DFT results

Co3IrGeSi3 [R3] by PET-OMat-S (machine-learned potential) (remark: without LO-TO splitting) -> maximum zone-center phonon frequency (no LO-TO splitting) 393 cm-1
LaHTeSe [Pm] by rVV10 (remark: without LO-TO splitting) -> maximum zone-center phonon frequency (no LO-TO splitting) 2212 cm-1
hexagonal Pd$_5$Zn [P-62m, hexagonal] by DFT-PBEsol (remark: without LO-TO splitting) -> maximum zone-center phonon frequency (no LO-TO splitting) 221 cm-1
cinnabar-phase CdTe, +1% strain along [1-100], no Poisson relaxation by Stillinger-Weber (force field) (remark: without LO-TO splitting) -> maximum zone-center phonon frequency (no LO-TO splitting) 142 cm-1 [experimental value: unstrained CdTe (F-43m): highest zone-centre phonon = 141 cm⁻¹ (Raman scattering)]